Simulation summary

Within rigid-ion Morse (force field), Ge1 O4 Zr1 in Pmn21, #31 (remark: without LO-TO splitting) is found to have a highest Γ-point phonon frequency of 958 cm⁻¹. Experimentally, Ge1 O4 Zr1 (I41/a) has a highest zone-centre phonon of 802 cm⁻¹ (powder, Raman spectroscopy).
Within PBEsol, Ag3AsS3 in R3c (remark: without LO-TO splitting) is found to have a highest Γ-point phonon frequency of 356 cm⁻¹. Experiment gives Ag3AsS3 (R3c) a highest zone-centre phonon of 364 cm⁻¹ (powder, 77 K, infrared absorption).